Computed values

anatase TiO2 (I41/amd, No. 141)
functional: r²SCAN
volume: 11 Å³ per atom
lab value: volume = 11.17 Å³/atom (diffraction)

BiIn3ZnTe4 (P1, No. 1)
functional: r2SCAN+D3(BJ)
volume: 35 Å³ per atom

GaAlIn2S2Se2 (Pm, No. 6)
functional: HSE06+D3
volume: 26 Å³ per atom

scheelite WSrO4 (I41/a, No. 88), under uniaxial strain of +0.75% in the [110] direction
functional: r²SCAN
volume: 15 Å³ per atom

YPt5Te (P4/mmm)
functional: PET-OMat-S (machine-learned potential)
volume: 19 Å³ per atom

Al2ZnSe4 (P-42m, No. 111), under uniaxial strain of +0.75% in the [110] direction
functional: SevenNet-l3i5 (machine-learned potential)
volume: 25 Å³ per atom
lab value: unstrained Al2ZnSe4 (I-4): volume = 23.58 Å³/atom (diffraction)

Fe8Pd (I4/mmm, No. 139)
functional: HISS
remark: doubtful: the cell isn't fully relaxed
volume: 14 Å³ per atom

BeCdZn2Te4 (R3m)
functional: PBEsol
volume: 28 Å³ per atom

GaInCu2S4 (I-42m, No. 121)
functional: r2SCAN+D3(BJ)-ATM
volume: 20 Å³ per atom

TiGeSi2O8 (Immm, No. 71), +0.8% (001) biaxial strain
functional: optB88-vdW
volume: 9 Å³ per atom

SnCaKRbO4 (P2/m, No. 10), -1.5% (001) biaxial strain
functional: r2SCAN+rVV10+SOC
volume: 15 Å³ per atom

InAuTi4C2 (P-6m2, No. 187)
functional: HISS
volume: 14 Å³ per atom

Pt2CsFr3H4 (Amm2, No. 38), +1.5% (100) biaxial strain
functional: r²SCAN
volume: 28 Å³ per atom

KIn2TaSe4 (I-42m)
functional: N12
volume: 31 Å³ per atom

NiCu3Mo2Ti6 (I4mm, No. 107)
functional: HSEsol
volume: 14 Å³ per atom

Cs3FrBr4 (Cmmm, No. 65)
functional: PBEsol
volume: 47 Å³ per atom

ordered In0.5Al0.5O (P63/mmc, No. 194)
functional: vdW-DF2
volume: 13 Å³ per atom

SnInCu2Pd2 (I4mm, No. 107), +1.6% (110) biaxial strain
functional: HSE06
volume: 17 Å³ per atom

SnSc2O5 (Cmc21, No. 36)
functional: PBEsol
volume: 12 Å³ per atom

antifluorite Li2Te (Fm-3m)
functional: r²SCAN
volume: 23 Å³ per atom
lab value: volume = 22.93 Å³/atom (diffraction)

Ga7N3Sb4 (R3, No. 146)
functional: HSE06
volume: 19 Å³ per atom

SnPbMg2Se4 (P2/m, No. 10)
functional: r²SCAN
volume: 25 Å³ per atom

InZn2PdSr (Imm2, No. 44)
functional: AM05
volume: 21 Å³ per atom

Cu3PSe4 (P-43m), -1% biaxial strain in the (001) plane
functional: HSE06
volume: 21 Å³ per atom
lab value: unstrained Cu3PSe4 (Pmn21): volume = 20.39 Å³/atom (diffraction)

ZnSiSe3 (R-3, No. 148)
functional: PBEsol
volume: 21 Å³ per atom

RhAlF6 (R-3, No. 148)
functional: r2SCAN+D3(BJ)-ATM
volume: 11 Å³ per atom

Mg2NH (R-3m, No. 166)
functional: PET-MAD-S 1.6+D3(BJ) (machine-learned potential)
volume: 13 Å³ per atom

AlTiSb (P4/nmm, No. 129)
functional: r2SCAN+SOC
volume: 19 Å³ per atom

InScO3 (R-3, No. 148)
functional: PET-MAD-S 1.6 (machine-learned potential)
volume: 12 Å³ per atom

AgAu4 (C2/m, No. 12)
functional: r2SCAN+rVV10+SOC
volume: 17 Å³ per atom

NbIrCo2 (P4/mmm), -0.8% biaxial strain in the (110) plane
functional: r2SCAN+rVV10
volume: 13 Å³ per atom

Ga4AuAg5Ca2 (Immm, No. 71)
functional: r²SCAN
volume: 19 Å³ per atom